## Co<sub>4</sub>Gd<sub>3</sub>Ge<sub>4</sub> (I-43m)
r2SCAN results
volume: 17.4 Å³ per atom

## SnPt<sub>2</sub>Sc (Fm-3m)
r2SCAN results
ρ: 12.98 g/cm³
energy relative to the most stable decomposition products: 97 meV per atom
E<sub>coh</sub>: 5.59 eV/atom
electronic density of states at the Fermi level N(E<sub>F</sub>): 0.47 per eV per atom

## (211) Nd<sub>2</sub>BaS<sub>4</sub> surface (I-42d)
r2SCAN+rVV10 results
surface formation energy: 0.88 J/m2

## YAM (YAM)
PBE0 results
magnetization M: 0.00 Bohr magnetons per atom

## (10-10) Zr<sub>5</sub>SiSb<sub>3</sub> surface (P6<sub>3</sub>/mcm)
r2SCAN results
surface formation energy: 1.19 J/m2

## yttrium scandate (Ibca)
an estimate of Ce³⁺'s light (PBEsol ΔSCF and a learned potential's force constants) results
estimated ΔE<sub>Stokes</sub>(Ce³⁺): 0.29 eV
estimated PL linewidth of each Ce(III) doublet component at T = 300 K: 235 meV

## BaTiTeO6 (P-31c)
r2SCAN results
bulk modulus B<sub>0</sub>: 97 GPa

## Pt<sub>2</sub>Fe (I4<sub>1</sub>/amd), neutral Fe-site vacancy (V<sub>Fe</sub>)
r2SCAN results
change in net magnetic moment per vacancy: -2.82 μ_B

## Cu2MgGeSe4 (I-4)
r2SCAN results
magnetization M: 0.00 Bohr magnetons per atom

## Zr3AlC (Cmcm)
r2SCAN results
elongation of the equilibrium morphology: 1.07
flatness of the minimum-surface-energy crystal shape: 1.12
fractional area of the dominant set of symmetry-equivalent faces on the Wulff polyhedron: 28 %
mean surface energy of the equilibrium morphology: 1.96 J/m2
E<sub>f</sub> of a 5 nm nanoparticle: -0.397 eV/atom
sphericity of the Wulff shape: 0.94

## tantalum (Im-3m), compare: structure
LDA against the same structure relaxed again results
total energy in the local density approximation minus that of the lower structure in the attempt's report: -28 meV per atom

## Zr<sub>8</sub>CrGe<sub>7</sub>O<sub>32</sub> (I-4)
HSE06 results
remark: the magnetic order is undecided
max. atomic moment: 1.56 μ_B
magnetization: 0.05 T

## Ba7MnRu16O48 (P31m)
r2SCAN results
remark: the magnetic order is undecided
max. atomic moment: 3.92 μ_B
magnetization: 0.05 T

## In<sub>2</sub>ZnGeN<sub>4</sub> (Pc)
r2SCAN+rVV10 results
ρ: 6.63 g/cm³
energy relative to the most stable decomposition products: 15 meV per atom
E<sub>coh</sub>: 4.02 eV/atom

## (10-11) Cu<sub>3</sub>SrSi<sub>2</sub> surface (P6/mmm)
r2SCAN results
surface formation energy: 0.84 J/m2

## silver orthosilicate (P4<sub>2</sub>/n)
an optimally tuned hybrid with spin-orbit coupling results
computed electronic band gap: 2.98 eV

## BeCa<sub>2</sub>AsP (Cmc2<sub>1</sub>)
r2SCAN+rVV10 results
elongation of the equilibrium morphology: 1.015
flatness of the minimum-surface-energy crystal shape: 1.03
fractional area of the dominant set of symmetry-equivalent faces on the Wulff polyhedron: 22 %
mean surface energy of the equilibrium morphology: 0.98 J/m2
E<sub>f</sub> of a 5 nm nanoparticle: -0.936 eV/atom
sphericity of the Wulff shape: 0.96

## (102) CuSc<sub>3</sub>Si<sub>2</sub> surface (Pnma)
r2SCAN+rVV10 results
work function: 3.16 eV

## (011) strontium thiogallate surface (Cccm)
r2SCAN results
IP: 6.65 eV

## alpha-Sr2Cu(BO3)2
r2SCAN+U results
rigidity modulus: 33 GPa
modulus of elasticity in tension: 88 GPa

## LuAgRb<sub>2</sub>F<sub>6</sub> (I4/m)
r2SCAN results
computed electronic band gap: 3.46 eV

## Pm6CuS5 (C2/m)
r2SCAN results
ρ: 6.45 g/cm³
energy relative to the most stable decomposition products: -10 meV per atom
electronic density of states at the Fermi level N(E<sub>F</sub>): 0.38 per eV per atom

## ordered Ta<sub>0.5</sub>Nb<sub>0.5</sub>O<sub>2</sub> (C2/m)
G0W0@r2SCAN (with r2SCAN's spin-orbit coupling added) results
computed G0W0+SOC direct band gap: 1.11 eV
computed direct QP gap minus fundamental QP gap (G_0W_0, SOC included): 0.29 eV

## Zn<sub>16</sub>Hg<sub>8</sub>Mg<sub>8</sub>Se<sub>31</sub>S (Cm)
HSEsol results
volume: 24.6 Å³ per atom